orthorhombic Cd5S3Te2 (Imm2, No. 44) was studied in GGA-PBEsol, where its energy of formation equals -0.50 eV/atom.

Within HSE, cubic AlZnIr2 (Fm-3m, No. 225) (remark: doubtful: it includes the strain energy of another functional's geometry) is found to have an energy of formation of -0.77 eV/atom.

Within GGA-PBEsol, Zr6Se3S (Amm2) is found to have an energy of formation of -1.16 eV/atom.

tetragonal Cu3SbSe4 (I-42m, No. 121) was studied in GGA-PBEsol, where its energy of formation equals -0.16 eV/atom. In the lab, it shows a formation enthalpy of -178.6 kJ/mol (powder, 298 K, EMF).

tetragonal Zr4GeSi (P4/mcc, No. 124) was studied in HSE (remark: doubtful: it includes the strain energy of another functional's geometry), where its energy of formation equals -0.86 eV/atom.

Within AM05, Ti2MoWAg6Al6 (Fmmm) (remark: doubtful: it includes the strain energy of another functional's geometry) is found to have an energy of formation of 0.12 eV/atom.

monoclinic Hg3SSe2 (Cc, No. 9) was studied in GGA-PBEsol, where its energy of formation equals -0.20 eV/atom.

Within SevenNet-l3i5 (machine-learned potential), monoclinic Al6Ni3Co2Ru (P2/m, No. 10) is found to have an energy of formation of -0.68 eV/atom.

CrMnIrSi (F-43m) was studied in GGA-PBEsol (remark: doubtful), where its energy of formation equals -0.39 eV/atom.

Within PET-OMAD-S (machine-learned potential), Hf3NbRh12 (Im-3m) is found to have an energy of formation of -0.70 eV/atom.

Within DFT-LDA, tetragonal Y2MgSe3 (I4/mmm, No. 139) (remark: doubtful: it includes the strain energy of another functional's geometry) is found to have an energy of formation of -1.67 eV/atom.

tetragonal Al2Ca4N (I41/amd, No. 141) was studied in TM (remark: doubtful: it includes the strain energy of another functional's geometry), where its energy of formation equals -0.47 eV/atom.

Within PET-OMat-S (machine-learned potential), cubic dinickel boride (Fm-3m, No. 225) is found to have an energy of formation of -0.24 eV/atom. Experiment gives Ni2B (tetragonal, I4/mcm) a formation enthalpy of -63.8 kJ/mol, or -0.22 eV/atom (298 K).

cubic Lu4Se3S (Pm-3m, No. 221) was studied in GGA-PBEsol, where its energy of formation equals -1.69 eV/atom.

Within GGA-PBEsol, monoclinic Au4BaAs2 (C2/m, No. 12) is found to have an energy of formation of -0.31 eV/atom.

hexagonal Rh3Y2Si (P63/mmc, No. 194) was studied in r²SCAN, where its energy of formation equals -0.99 eV/atom.